1. BeZnS2 in Pmn21: DFT-HSE06 calculated smallest valence-to-conduction band gap at the same k-point 3.881 eV
2. rhombohedral HgS4Te2Zn5 in R3, rhombohedral, applied [11-20]–[0001] shear of +3%: SCAN0 calculated smallest valence-to-conduction band gap at the same k-point 2.313 eV
3. rhombohedral CdPb4S4Se in R3m, rhombohedral: DFT-HSE06 calculated smallest valence-to-conduction band gap at the same k-point 1.000 eV
4. trigonal C2SiZr in P3m1, trigonal: SOGGA11 calculated smallest valence-to-conduction band gap at the same k-point 1.005 eV
5. tetragonal BiGa2Nb4Rh4Sb in I-4, tetragonal: DFT-HSE06 calculated smallest valence-to-conduction band gap at the same k-point 0.979 eV
6. CdAlAsSe in R3m, -3% biaxial strain in the (0001) plane, other dimensions held: DFT-HSE06 calculated smallest valence-to-conduction band gap at the same k-point 2.132 eV
7. hexagonal MoN2 in P6_3/mmc, hexagonal, ε_[11-20] = +1.2%, uniaxial: DD-RSH-CAM calculated smallest valence-to-conduction band gap at the same k-point 1.400 eV
8. rhombohedral CsLaO2 in R3m, rhombohedral: DFT-HSE06 calculated smallest valence-to-conduction band gap at the same k-point 4.411 eV
9. GeSi4 in I-4m2, at 0.5 GPa: GW (G₀W₀@r²SCAN) calculated smallest valence-to-conduction band gap at the same k-point 1.137 eV
10. tetragonal BeTe in P4_2/mnm, tetragonal, ε_[110] = -2%, uniaxial: DFT-r2SCAN calculated smallest valence-to-conduction band gap at the same k-point 2.350 eV [experimental value: unstrained BeTe (zinc blende, F-43m): smallest direct gap 4.1 eV (300 K, optical reflection)]
11. monoclinic NbO4Sc in C2/m, monoclinic, (001)-plane biaxial strain: +0.8%: DSH calculated smallest valence-to-conduction band gap at the same k-point 6.730 eV [experimental value: unstrained NbO4Sc (monoclinic wolframite-type, P2/c): band gap 4.8 eV (powder, UV-vis diffuse reflectance)]
12. rhombohedral Al4AsInP4 in R3m, rhombohedral: r²SCANh calculated smallest valence-to-conduction band gap at the same k-point 3.000 eV